Computed values

## WNi3 (Pm-3m, cubic)
HSE06 results
atomic volume: 11.7 Å3/atom

## HfIn (P21/m, monoclinic)
r2SCAN results
atomic volume: 21.6 Å3/atom

## MoRu4Co (R3, rhombohedral), +1.6% biaxial strain in the (0001) plane
HSE06 results
atomic volume: 13.3 Å3/atom

## Na2LaBiS4 (P2/m, monoclinic)
PBEsol results
atomic volume: 24.1 Å3/atom

## Cs2MoF5 (P4/mmm), +1.5% biaxial strain in the (001) plane
r2SCAN+D3(BJ)-ATM results
remark: not the ground state
atomic volume: 23.2 Å3/atom

## MgPtPdSi (F-43m, cubic)
SevenNet-l3i5 (machine-learned potential) results
atomic volume: 15.0 Å3/atom

## LaPt5 (Cmmm)
PET-OMat-S (machine-learned potential) results
atomic volume: 19.0 Å3/atom
experiment: LaPt5 (P6/mmm): volume = 18.42 Å³/atom (diffraction)

## Y3Ru2In (P4/mmm), -2% biaxial strain in the (110) plane
SevenNet-l3i5 (machine-learned potential) results
atomic volume: 22.3 Å3/atom

## AlB2-type TaB2 (P6/mmm, hexagonal)
HSE06 results
atomic volume: 9.1 Å3/atom
experiment: volume = 8.90 Å³/atom (diffraction)

## ordered Si0.5Ge0.25Sn0.25 (R3m, rhombohedral), at 8 GPa
WC results
atomic volume: 21.8 Å3/atom

## Ca2Pt5AuAl4 (Cmmm, orthorhombic), +0.75% uniaxial strain along [001]
HSE12 results
atomic volume: 17.9 Å3/atom

## CsSrScI6 (P312, trigonal)
PET-OMAD-S (machine-learned potential) results
atomic volume: 50.2 Å3/atom

## MgScY (I4mm, tetragonal)
BEEF-vdW results
atomic volume: 26.4 Å3/atom

## KTlIn2F4 (Pm, monoclinic)
PBEsol results
atomic volume: 19.4 Å3/atom

## BaRu2Sb2 (I4/mmm, tetragonal)
TM results
atomic volume: 23.4 Å3/atom

## Ti4TaCu3 (P4/mmm, tetragonal)
r2SCAN results
atomic volume: 15.1 Å3/atom